InGaAs2 [Cm], (010) surface, 4.1 Å film by PBE => electron affinity χ 3.42 eV
HgZnSe2 [P3m1], (11-20) surface, 8.3 Å film by HSE06 => electron affinity χ 4.14 eV
CaMgCl4 [P2/m, no. 10], free-standing 2D crystal, 2L by PBE+D3(BJ) => electron affinity χ 2.76 eV
monoclinic NaN3, (100)-oriented surface, d_slab = 14.8 Å by PBEsol => electron affinity χ 1.47 eV
HfZrSe4 [C2/m], sheet, 2 layers by PBEsol => electron affinity χ 5.18 eV
3R-MoSSe [R3m], sheet, 1 layer by r2SCAN+rVV10 (remark: doubtful) => electron affinity χ 3.84 eV
ordered Sn0.5Ge0.5Se2 [P2/m, no. 10], free-standing 2D crystal, 2L by r2SCAN+rVV10 => electron affinity χ 5.74 eV
hexagonal Gd2O3 [P-3m1, no. 164], (0001)-oriented surface, d_slab = 11.9 Å by PBE => electron affinity χ 2.92 eV; vs observed: Gd2O3 (Ia-3): electron affinity = 2.5 eV
In4NPAs2 [R3m, no. 160], (11-20)-oriented surface, d_slab = 10.2 Å by PBEsol => electron affinity χ 4.60 eV
wurtzite AlN [P63mc, no. 186], (11-20)-oriented surface, d_slab = 4.7 Å by HSE06@PBE => electron affinity χ 3.02 eV; vs observed: AlN (P63mc): electron affinity = 1.9 eV
wurtzite InN, (11-20)-oriented surface, d_slab = 5.4 Å by PBE => electron affinity χ 4.81 eV; vs observed: InN (P63mc): electron affinity = 5.8 eV (approximate)
ordered In0.75Ga0.25Se [Pm, no. 6], free-standing 2D crystal, 2L by r2SCAN+D3(BJ) (remark: doubtful) => electron affinity χ 4.31 eV
TiSeS, free-standing 2D crystal by r²SCAN => electron affinity χ 5.77 eV
zinc-blende GaP [F-43m], (110) surface, 9.7 Å film by PBE => electron affinity χ 4.30 eV; vs observed: electron affinity = 3.74 eV ((110) face, photoemission ionisation energy less the band gap)
Al2InN3 [P3m1, no. 156], (11-20)-oriented surface, d_slab = 6.5 Å by r²SCAN => electron affinity χ 3.86 eV
NbBiC2 [R3m, no. 160], free-standing 2D crystal, layer count 1 by PBE (remark: doubtful) => electron affinity χ 4.88 eV
alpha-NaS, (10-10)-oriented surface, d_slab = 11.0 Å by PBEsol => electron affinity χ 3.55 eV
ordered GaTe0.5Se0.5 [R3m, no. 160], free-standing 2D crystal, 3L by HSE06@PBE (remark: doubtful) => electron affinity χ 3.62 eV
rock-salt BaSe [Fm-3m, no. 225], (001)-oriented surface, d_slab = 13.1 Å by PBEsol+SOC => electron affinity χ 2.49 eV; vs observed: BaSe (cubic, Fm-3m): electron affinity = 0.95 eV (298 K)
Hg3SeTe2 [P3m1, no. 156], (11-20)-oriented surface, d_slab = 6.8 Å by LDA => electron affinity χ 4.09 eV
vacancy-ordered double perovskite Cs2PtBr6 [Fm-3m], (110) surface, 15.6 Å film by PBE => electron affinity χ 4.95 eV
GeSiO4 [P21/c], (010) surface, 8.7 Å film by PBE => electron affinity χ 5.62 eV
Ag2S [Cmcm], (010) surface, 14.8 Å film by PBE+D3(BJ) => electron affinity χ 4.23 eV; vs observed: Ag2S (P21/c): electron affinity = 3.66 eV
Zr3TiSe8 [Pmm2], sheet, 2 layers by r²SCAN (remark: doubtful) => electron affinity χ 5.62 eV